DFT results

Task: estimate the MACE-MPA-0 (machine-learned potential) result for Mn2CsP2 (No. 139) (under biaxial strain of -0.8% in the (001) plane).
Answer: average volume per atom 21.2 A^3/atom
As measured, unstrained Mn2CsP2 (I4/mmm) has a volume of 23.87 Å³/atom (diffraction).

Task: estimate the PET-OMAD-S (machine-learned potential) result for HfZr2N3 (Cm) (+2.4% uniaxial strain along [001]).
Answer: average volume per atom 11.8 A^3/atom

Task: estimate the rev-vdW-DF2 result for Sn3GeO4 (No. 12) (uniaxial [001] strain of -1.5%).
Answer: average volume per atom 17.0 A^3/atom

Task: estimate the PBEsol result for NaGeI3 (R3m).
Answer: average volume per atom 40.5 A^3/atom

Task: estimate the r²SCAN result for Sc3AlN4 (P-43m) (+1.5% uniaxial strain along [110]).
Answer: average volume per atom 13.5 A^3/atom

Q: What does PBE give for Sn4Si3C (P3m1)?
A: The average volume per atom is 25.0 A^3/atom.

Task: estimate the MEAM (force field) result for 4H-silicon carbide (No. 186) (under biaxial strain of -3% in the (0001) plane).
Answer: average volume per atom 9.9 A^3/atom
As measured, unstrained SiC (R3m) has a volume of 10.36 Å³/atom (diffraction).

Q: What does SevenNet-0 (machine-learned potential) give for Al5InP6 (No. 8)?
A: The average volume per atom is 21.6 A^3/atom.

Q: What does r²SCAN give for titanium digermanide (No. 139)?
A: The average volume per atom is 16.1 A^3/atom.
In the lab, TiGe2 (Fddd) shows a volume of 15.97 Å³/atom (diffraction).

Q: What does PBEsol give for AlY3O6 (No. 146) (under biaxial strain of -0.8% in the (0001) plane)?
A: The average volume per atom is 12.4 A^3/atom.

Task: estimate the LDA result for Ga2PAs (No. 6) (under biaxial strain of -1.2% in the (010) plane).
Answer: average volume per atom 20.5 A^3/atom

Q: What does rigid-ion Morse (force field) give for TiGeSiO6 (P2) (-3% biaxial strain in the (001) plane)?
A: The average volume per atom is 16.2 A^3/atom.

Q: What does PBEsol give for anatase TiO2 (I41/amd) (+1% biaxial strain in the (110) plane)?
A: The average volume per atom is 11.4 A^3/atom.
In experiments on unstrained TiO2 (I41/amd), the volume is 12.01 Å³/atom (diffraction).

Task: estimate the PET-OMat-S+D3(BJ) (machine-learned potential) result for β-mercuric sulfide (No. 216).
Answer: average volume per atom 25.9 A^3/atom
Experiment gives it a volume of 25.05 Å³/atom (diffraction).

Q: What does r²SCAN give for Ni4GeSi3 (No. 4) (P = 6 GPa)?
A: The average volume per atom is 11.9 A^3/atom.

Task: estimate the SevenNet-l3i5 (machine-learned potential) result for MnFe7 (Cmmm).
Answer: average volume per atom 11.3 A^3/atom

Task: estimate the r²SCAN result for Mn (Im-3m).
Answer: average volume per atom 10.8 A^3/atom
In the lab, Mn (I-43m) shows a volume of 12.20 Å³/atom (diffraction).

Task: estimate the PBEsol result for nickel monoxide (No. 225) (remark: not the ground state).
Answer: average volume per atom 8.7 A^3/atom
Measurements on NiO (Fm-3m) find a volume of 9.12 Å³/atom (diffraction).

Task: estimate the PBEsol result for rhombohedral BaTiO3 (R3m).
Answer: average volume per atom 12.9 A^3/atom
Measurements on it find a volume of 12.85 Å³/atom (diffraction).

Q: What does SevenNet-l3i5 (machine-learned potential) give for Zr4HfO10 (No. 166) (P = 9 GPa)?
A: The average volume per atom is 10.9 A^3/atom.

Task: estimate the PBE result for Cu6InSn (P4/mmm) (-0.5% biaxial strain in the (001) plane).
Answer: average volume per atom 14.5 A^3/atom

Task: estimate the revTPSS result for TiPbO2S (No. 38) (P = 8 GPa).
Answer: average volume per atom 14.6 A^3/atom

Task: estimate the r²SCAN result for NbPb2ScO6 (No. 123).
Answer: average volume per atom 13.4 A^3/atom

Task: estimate the PBEsol result for LaNiO3 (R-3c).
Answer: average volume per atom 11.0 A^3/atom
When it is measured, the volume is 11.25 Å³/atom (diffraction).